DFT results

At the PBE0@PBE level, KLuZr2O6 (Pmm2) shows a calculated minimum direct band gap of 6.333 eV. According to DFT-PBEsol, Hf$_{3}$Zr$_{3}$Si$_{2}$O$_{16}$ (C2, No. 5) (cell parameters taken from Hf$_{3}$Zr$_{3}$Ti$_{2}$O$_{16}$) has a calculated minimum direct band gap of 3.936 eV. According to rSCAN, GeHf$_{3}$O$_{8}$ (Pmmm, No. 47) has a calculated minimum direct band gap of 1.892 eV. At the hybrid DFT (HSE06) level, a sheet of ZrSnS4 (on the lattice of ZrSnSe4) shows a calculated minimum direct band gap of 1.621 eV. According to HSE06@PBE, KP2BiSe6 (P21) has a calculated minimum direct band gap of 2.725 eV. According to DFT-PBE, zinc blende ZnO has a calculated minimum direct band gap of 0.631 eV. When it is measured, the band gap is 3.27 eV (zinc blende). According to DFT-PBE, CsRbFCl (P4mm, No. 99) (uniaxial strain ∥ [110]: +1.5%, transverse dimensions constant) has a calculated minimum direct band gap of 4.759 eV. According to HSE03, BeSnAs$_{2}$ (R3m, No. 160) has a calculated minimum direct band gap of 0.510 eV. At the HSE06@PBE level, Ga8P5As3 (Pm) (+1.5% biaxial strain in the (100) plane, other dimensions held) shows a calculated minimum direct band gap of 1.487 eV. At the DFT-PBE level, carbon dioxide (C2/c, No. 15) shows a calculated minimum direct band gap of 5.093 eV. At the HSE06@PBE level, hafnium(IV) chloride (P2/c, No. 13) (uniaxially strained by +0.5% along [001]) shows a calculated minimum direct band gap of 5.405 eV. According to HSE06@PBE, SnGe4SiN8 (Pm) (-1.6% uniaxial strain along [100]) has a calculated minimum direct band gap of 3.352 eV. At the r2SCAN0 level, titanium(IV) oxide-II (uniaxially strained by -1% along [001]) shows a calculated minimum direct band gap of 5.368 eV. When unstrained TiO2 (anatase, I41/amd) is measured, the smallest direct gap is 3.98 eV (experiment quoted from earlier work). According to HSE06@PBE, dipotassium hexafluorostannate (Fm$\bar{3}$m, No. 225) has a calculated minimum direct band gap of 7.927 eV. According to PBE0@PBE, InAlN2 (P3m1) (-3% uniaxial strain along [0001]) has a calculated minimum direct band gap of 2.913 eV. When Al0.5In0.5N (alloy, wurtzite, P63mc) is measured, the optical gap is 2.56 eV (film, sputtered on sapphire, degenerate n-type 10^20-10^21 cm-3, Burstein-Moss shifted). According to hybrid DFT (HSE06), HfZr$_{3}$O$_{8}$ (P$\bar{4}$m2, No. 115) (ε$_{biax}$ = -2.4% in the (001) plane, all other strains zero) has a calculated minimum direct band gap of 6.005 eV. According to HSE06@PBE, cadmium dichloride (R$\bar{3}$m, No. 166) (uniaxially strained by +0.75% along [1$\bar{1}$00]) has a calculated minimum direct band gap of 4.883 eV. In experiments on unstrained CdCl2 (R-3m), the band gap is 6.4 eV (single crystal, near-normal-incidence reflectance). At the DFT-PBEsol level, Ca3ZnF8 (Cmmm) shows a calculated minimum direct band gap of 5.569 eV. At the HSE06@PBE level, SrPbBr4 (P4/nmm) shows a calculated minimum direct band gap of 3.855 eV. At the PBEsol0 level, InGa5As6 (P3m1) (-2% uniaxial strain along [0001]) shows a calculated minimum direct band gap of 1.552 eV. According to HSE06@PBE, CdMg$_{2}$ZnTe$_{4}$ (P$\bar{4}$2m, No. 111) (uniaxially strained by -1% along [100]) has a calculated minimum direct band gap of 2.360 eV. At the GW (G0W0 from PBE) level, cubic barium zirconium oxide (Pm$\bar{3}$m, No. 221) (ε$_{biax}$ = +4.5% in the (001) plane, all other strains zero) shows a calculated minimum direct band gap of 4.488 eV. Experimentally, unstrained BaZrO3 (cubic perovskite, Pm-3m) has a smallest direct gap of 5.3 eV (Γ-Γ). According to GW (G0W0 from PBE), potassium fluoride (Fm$\bar{3}$m, No. 225) has a calculated minimum direct band gap of 9.780 eV. In the lab, it shows a band gap of 10.7 eV (rocksalt). At the HSE06@PBE level, Pb$_{2}$HfSnO$_{6}$ (Pmm2, No. 25) (under biaxial strain of +2% in the (010) plane) shows a calculated minimum direct band gap of 3.883 eV. According to HSE06@PBE, MgZnSSe (P3m1, No. 156) (ε$_{biax}$ = +3% in the (0001) plane, all other strains zero) has a calculated minimum direct band gap of 2.424 eV. At the DFT (r2SCAN) level, Si3N4 (P63/m) (at 20 GPa) shows a calculated minimum direct band gap of 5.440 eV. In experiments on Si3N4 (cubic spinel, Fd-3m) at ambient pressure, the band gap is 4.8 eV (powder, soft X-ray absorption and emission spectroscopy). According to HSE03, BaCaHf$_{2}$O$_{6}$ (P4/mmm, No. 123) has a calculated minimum direct band gap of 5.284 eV. According to SCAN, Mg$_{4}$Se$_{3}$Te (Cm, No. 8) (under biaxial strain of +3% in the (001) plane) has a calculated minimum direct band gap of 2.619 eV. At the HSE03 level, ScGaO3 (Pnma) shows a calculated minimum direct band gap of 5.868 eV. At the PBE0 level, YLuCl6 (C2) (+0.5% uniaxial strain along [100]) shows a calculated minimum direct band gap of 6.926 eV. According to hybrid DFT (HSE06), SnSi$_{2}$Ge$_{3}$ (Imm2, No. 44) (under biaxial strain of +1.2% in the (001) plane) has a calculated minimum direct band gap of 1.298 eV. According to HSE06@PBE, CsPb$_{2}$Br$_{5}$ (I4/mcm, No. 140) has a calculated minimum direct band gap of 4.118 eV.